Calculated properties

Task: estimate the EAM (force field) result for the (100) surface of PdNi (space group C2/m) (4.3 Å film).
Answer: surface energy 1.56 J/m²

Q: What does AM05 give for Hf2Si3C5 (space group No. 8)?
A: The calculated widest gap near the Fermi level is 0.697 eV and the calculated gap between filled and empty levels is 0.697 eV.

Q: What does PBEsol give for the hexagonal VSi2 (0001) surface (6.3 Å slab)?
A: The density of states within about 0.2 eV of the Fermi level is 0.811 states/eV per atom, the spin polarisation near the Fermi level is -6.38 % and the largest spin moment on one atom is 0.807 μB.

Task: estimate the MACE-MPA-0 (machine-learned potential) result for Zr2Rh (space group I4/mcm).
Answer: volume 20.2 Å³ per atom

Task: estimate the LDA result for the Mg2PtSi (10-10) surface (space group No. 194) (11.1 Å slab).
Answer: work function 3.48 eV

Task: estimate the PBE result for the PtNiGeSi (110) surface (space group No. 25) (7.1 Å slab).
Answer: work function 4.89 eV

Q: What does PBE give for the (11-20) surface of Ti2AlN (space group P63/mmc) (6.0 Å film)?
A: The mean distance to the nearest neighbour is 2.182 Å, the distance between the film's outermost nuclei is 4.418 Å and the shortest distance between two atoms is 1.931 Å.

Q: What does PBEsol give for the SrCu2Ga (11-20) surface (space group No. 166) (6.4 Å slab)?
A: The surface energy is 1.05 J/m².

Task: estimate the PBE result for the PtPdSi2 (100) surface (space group No. 31) (3.6 Å slab).
Answer: density of states within about 0.4 eV of the Fermi level 0.567 states/eV per atom

Task: estimate the revPBE result for a neutral B vacancy in KBBF (KBe2BO3F2) (space group R32) (36-atom cell, from the pure elements) (remark: doubtful: it includes the strain energy of another functional's geometry).
Answer: defect formation energy 11.22 eV

Q: What does PBE give for the Ti2PtAu (110) surface (space group No. 123) (8.0 Å slab)?
A: The density of states within about 0.2 eV of the Fermi level is 1.135 states/eV per atom.

Task: estimate the PBE+D3(BJ) result for the zinc blende AlP (110) surface (5.8 Å slab).
Answer: electron affinity 5.19 eV

Task: estimate the PBE result for the wurtzite HgTe (10-10) surface (4.0 Å slab).
Answer: surface energy 0.09 J/m²

Task: estimate the PBEsol result for ordered SnS1.5Te0.5 (space group No. 166).
Answer: density 5.004 g/cm³, mean distance to the nearest neighbour 2.639 Å, lattice constant a 7.726 Å, lattice constant c 17.76 Å and mean distance from Te to its 3 nearest neighbours 2.895 Å

Q: What does r²SCAN+rVV10 give for a free-standing 2D crystal of rhombohedral WS2 (1 layer thick)?
A: The ionization potential is 5.89 eV.
Measurements on WS2 (R3m) find an ionisation energy of 5.74 eV (film, 1 layer).

Q: What does r²SCAN+rVV10 give for HfTiGe2 (space group Amm2)?
A: The density of states within about 0.2 eV of the Fermi level is 0.385 states/eV per atom and the mean Fermi velocity is 4.289 10⁵ m/s.

Q: What does PBE give for a neutral Sb-on-Zn antisite (site 5 of 6) in Li2Zn2GaSb (space group Pm) (36-atom cell)?
A: The density of states within about 0.4 eV of the Fermi level is 0.189 states/eV per atom.

Q: What does PBE+D3 give for the Ca2SbCl (11-20) surface (space group No. 156) (9.2 Å slab) (remark: doubtful: it includes the strain energy of another functional's geometry)?
A: The surface energy is 0.58 J/m².

Q: What does r2SCAN give for ordered InP0.6As0.4 (space group No. 8)?
A: The lattice constant a is 7.329 Å, the lattice constant b is 21.16 Å and the lattice constant c is 4.234 Å.

Task: estimate the HSE03 result for a free-standing 2D crystal of SnSSe (space group No. 156) (2-layer-thick film).
Answer: calculated band gap 1.33 eV
Experiment gives SnSSe (alloy, P-3m1) a band gap of 1.59 eV (nanostructure, diffuse reflectance).

Q: What does PBEsol give for Bi substituting for Ge in ordered Ge0.5Si0.5O2 (space group No. 109) (1 out of 6)?
A: The calculated widest gap near the Fermi level is 0.777 eV and the calculated gap between filled and empty levels is 0.000 eV.

Task: estimate the PET-OMAD-S (machine-learned potential) result for the B1 CaS (110) surface (10.0 Å slab).
Answer: surface energy 1.01 J/m²

Q: What does PBEsol give for the B27 TiSi (010) surface (7.3 Å slab) (remark: doubtful: it includes the strain energy of another functional's geometry)?
A: The surface energy is 2.16 J/m².

Q: What does PBEsol give for NaBH4 (space group No. 137)?
A: The energy of formation is -0.34 eV per atom.
As measured, NaBH4 (Fm-3m) has a formation enthalpy of -191 kJ/mol.

Task: estimate the PET-MAD-S 1.6 (machine-learned potential) result for ordered W0.5Mo1.5N (space group No. 44).
Answer: volume 12.1 Å³ per atom

Task: estimate the r2SCAN result for a neutral missing Ti atom in TiNbCN (space group No. 2) (32 atoms/cell).
Answer: density of states within about 0.4 eV of the Fermi level 0.298 states/eV per atom

Q: What does AM05 give for Ag4LiZn3 (space group No. 229)?
A: The energy of formation is -0.14 eV per atom.

Q: What does LDA give for the ordered Hf0.5Zr0.5NiSn (11-20) surface (space group No. 160) (8.5 Å slab)?
A: The mean distance to the nearest neighbour is 2.509 Å, the distance between the film's outermost nuclei is 6.670 Å and the shortest distance between two atoms is 2.450 Å.

Q: What does PBE give for N substituting for S in TaMoSSe3 (space group No. 156) (1 out of 4)?
A: The density of states within about 0.4 eV of the Fermi level is 0.417 states/eV per atom.

Task: estimate the PBEsol result for the ordered Cd0.5Zn0.5S0.5Se0.5 (11-20) surface (space group No. 160) (4.0 Å slab).
Answer: electron affinity 3.69 eV

Task: estimate the LAK result for HfMoN2 (space group No. 187).
Answer: density of states within about 0.4 eV of the Fermi level 0.238 states/eV per atom

Q: What does MACE-MPA-0 (machine-learned potential) give for the KAgSiO3 (001) surface (space group No. 15) (10.0 Å slab)?
A: The surface energy is -0.26 J/m².